GeInSbSe [P3m1], on the lattice of GeGaSbSe / LDA (remark: doubtful: it relaxed to a cell whose proportions differ from the given one's by over 8%) / lowest optical phonon frequency at Γ (imaginary shown as negative) 42.82 cm-1
wurtzite gallium nitride, +6.75% [1-100]/[11-20] shear strain / r²SCAN (remark: without LO-TO splitting) / highest optical phonon frequency at Γ 696 cm-1; vs observed: unstrained GaN (P63mc): highest zone-centre phonon = 692 cm⁻¹ (300 K, inelastic x-ray scattering)
triclinic AlSeH [P1] / HSE06+D3(BJ) / cell volume per atom 20.5 Å³ per atom
IrCo7 [Fm-3m] / optB86b-vdW / cell volume per atom 11.2 Å³ per atom
trigonal Hg3S2Te [P3m1] / PET-OMat-S+D3(BJ) (machine-learned potential) / cell volume per atom 28.9 Å³ per atom
trigonal titanium arsenide Ti6As [P-31m] / HSE06 / electronic density of states near the Fermi level (within about 0.2 eV) 0.368 states/eV per atom / VRH shear modulus G 62.79 GPa / modulus of elasticity (Hill average) 158.1 GPa / C11 221.1 GPa / C12 65.13 GPa / C13 64.62 GPa
hexagonal titanium cadmium carbide Ti2CdC [P63/mmc] / rev-vdW-DF2 / calculated E_gap 0.00 eV
hexagonal intermetallic MoIr3 [P63/mmc], (0001) biaxial strain, ε = +1.5% / r²SCAN (remark: without LO-TO splitting) / highest optical phonon frequency at Γ 218 cm-1
MnVCo6Al4 [I4/mmm] / PET-OMat-S (machine-learned potential) / bulk modulus B 175 GPa
orthorhombic scandium hafnium nitride Sc2HfN [Immm], (001) biaxial strain, ε = +1.2% / HSE06 / calculated E_gap 0.00 eV
tetragonal calcium lanthanum selenide CaLaSe2 [P4/mmm] / M06-SX / electronic density of states near the Fermi level (within about 0.2 eV) 0.230 states/eV per atom / mean magnitude of the group velocity on the Fermi surface 10.72 10⁵ m/s
RbAuS [Cmcm] / r2SCAN0 / calculated E_gap 3.85 eV
monoclinic La4N2S3 [C2/c], uniaxial strain ε = -3% along [010] / r²SCAN / longest N bond length in the first coordination shell 2.376 Å / mean lateral strain ε_lat 1.379 %
hexagonal intermetallic PtCuAl2 [P-6m2] / r²SCAN / volumetric mass density 9.090 g/cm³ / ⟨d_NN⟩ 2.580 Å / a 2.880 Å / c-axis lattice parameter 7.948 Å / average nearest-neighbor distance at the 12-coordinate Pt site 2.747 Å
CsRbOsO4 [I-4] / LDA (remark: doubtful: it includes the strain energy of another functional's geometry) / formation energy -1.54 eV/atom
tetragonal ordered Mg0.8Hg0.2O [I4/m] / mBEEF / cell volume per atom 10.5 Å³ per atom